Simulation summary

Calculations on Ba3HfRe2O9 (P4/mmm) with r2SCAN yield a ρ of 8.97 g/cc and an atomization energy per atom of 6.29 eV atom⁻¹.
With r2SCAN+U+rVV10, we obtain for Au3FeCl6 (R-3, #148) a max. atomic moment of 4.02 μB, a volume magnetization μ_0M of 0.00 T and an energetic preference for ferromagnetism over the lowest-lying alternative ordering of -4.9 meV per magnetic atom.
With r2SCAN, we obtain for KTi2F6 (P4/nmm) a max. atomic moment of 1.15 μB, a volume magnetization μ_0M of 0.26 T and an energetic preference for ferromagnetism over the lowest-lying alternative ordering of 5 meV per magnetic atom.
Calculations on LiNaTe (Pnma, #62) with HSE06 yield a calculated E_g (direct) of 3.23 eV.
With r2SCAN, we obtain for ReAgKCl6 (P4_2/mmc, #131) a maximum altermagnetic splitting ΔE_max of 0.11 eV, an average altermagnetic (AM) splitting of opposite-spin bands of 0.018 eV and an energy of the lowest non-altermagnetic order relative to the lowest altermagnetic order of 1.6 meV per magnetic atom.
Calculations on Re2NaCsO8 (P-3m1, #164) with r2SCAN with spin-orbit coupling yield a spin splitting at the top of the valence band with the r2SCAN meta-GGA of 0.000 meV, a Rashba parameter at the VBM (r2SCAN) of 0.00 eV Å, a conduction-band-edge spin splitting calculated with r²SCAN of 0.000 meV, a CBM Rashba splitting parameter calculated with r²SCAN of 0.00 eV Å and a r2SCAN VBM valley splitting of 0.000 meV.
With r2SCAN+rVV10, we obtain for TiCu2S2 (P-3m1, #164) a ρ of 5.28 g/cc and an atomization energy per atom of 4.49 eV atom⁻¹.
With r2SCAN, we obtain for Fe2ThSiC (Cmcm, #63) a ρ of 8.65 g/cc, an energy relative to the most stable decomposition products of -21 meV/atom, an atomization energy per atom of 5.92 eV atom⁻¹ and a density of states at the Fermi level of 0.45 per eV per atom.
Calculations on Bi2LaLi3 (P-3m1, #164) with HSE06 yield a calculated E_g (direct) of 1.10 eV.
Calculations on Fe2O3 (C2/m, #12) with HSE06 yield an atomic volume of 11 Å3/atom. Experimentally, Fe2O3 (R-3c) has a volume of 10.06 Å³/atom (diffraction).
With rev-vdW-DF2, we obtain for CsNa3O2 (R-3m) an E_form of -1.3 eV atom⁻¹.
With HSE06, we obtain for AlMn2RbO6 (R-3, #148) a calculated E_g (direct) of 4.25 eV.
With HSE06, we obtain for Th2TaVN6 (P21/c) a calculated band gap E_g of 0.5 eV.
With r2SCAN+U, we obtain for NbNaF6 (Fm-3m, #225) an E_form of -3.4 eV atom⁻¹.
Calculations on NbFeMnO6 (Pna2_1, #33) with r2SCAN+U yield a calculated band gap E_g of 1.8 eV.
Calculations on (P3N3Br2Cl4)(Br2) (Cm) (pH: 7) with a Pourbaix diagram (r2SCAN+D4, with tabulated energies of ions and oxides) yield a thermodynamic driving force for aqueous decomposition at pH 7 and a potential of 1.23 V of 2.12 eV atom⁻¹, a fraction of non-O, non-H atoms dissolved or released as gas at pH 7 and 1.23 V of 100 % and a volume of oxygen-bearing solid decomposition products relative to the original volume at 1.23 V and pH 7 of 0.0.
With r2SCAN, we obtain for AgCr2S4 (R3m) (remark: the magnetic order is undecided) a net magnetic moment μ of 0.7 μB per atom.
With r2SCAN+U, we obtain for TiCl2 (P-3m1, #164) a ρ of 2.69 g/cc and an energy relative to the most stable decomposition products of -88 meV/atom. Experimentally, TiCl2 (P-3m1) has a density of 3.13 g/cm³ (C6).
Calculations on Co11O16 (C2/m, #12) with r2SCAN+U yield a ρ of 5.78 g/cc and a density of states at the Fermi level of 0.184 per eV per atom.
Calculations on VMnKO4 (P-3, #147) with r2SCAN+U yield a max. atomic moment of 3.97 μB, a volume magnetization μ_0M of 0.00 T and an energetic preference for ferromagnetism over the lowest-lying alternative ordering of -7.7 meV per magnetic atom.
With r2SCAN+rVV10, we obtain for CaS·2H2O (P4mm, #99) an atomic volume of 10 Å3/atom.
With GW (G0W0 from r2SCAN), we obtain for HgBaO2 (P6_3/mmc, #194) (start: r²SCAN) a calculated band gap E_g of 4.5 eV.
With PBE, we obtain for BP3N6 (Cc) (no spin) a ρ of 3.22 g/cc and an atomization energy per atom of 5.17 eV atom⁻¹.
With r2SCAN, we obtain for the (010) face of RhZr (Cmcm, #63) a surface energy of 1.6 J/m^2.
With r2SCAN, we obtain for Na2MgZnN2 (P-4m2) a ρ of 3.50 g/cc, an energy relative to the most stable decomposition products of 71 meV/atom and an atomization energy per atom of 2.75 eV atom⁻¹.
With r2SCAN, we obtain for B2O3 (Pc, #7) a net magnetic moment μ of 0.0 μB per atom.
With DD-RSH-CAM with spin-orbit coupling, we obtain for BiSrKF6 (P3, #143) a calculated band gap E_g of 8.5 eV.
Calculations on NbSeCl (P6_3mc, #186) with HSE06 yield a calculated band gap E_g of 1.5 eV.
With G0W0 from r2SCAN, we obtain for NaK5P2 (Pmmn, #59) a G0W0-corrected r2SCAN minimum direct band gap of 1.19 eV and a lowest direct bandgap relative to the fundamental bandgap (one-shot GW from r2SCAN) of 0.03 eV.
With r2SCAN, we obtain for Ti2KOTe2 (P4/mmm, #123) an E_form of -1.7 eV atom⁻¹.
Calculations on GdLiSi (P-62m, #189) with PBE yield a modulus of rigidity (G) of 43 GPa and a modulus of elasticity in tension of 104 GPa.
With HSE06, we obtain for Zr2Be2Mg3N6 (R-3m, #166) a calculated E_g (direct) of 2.90 eV.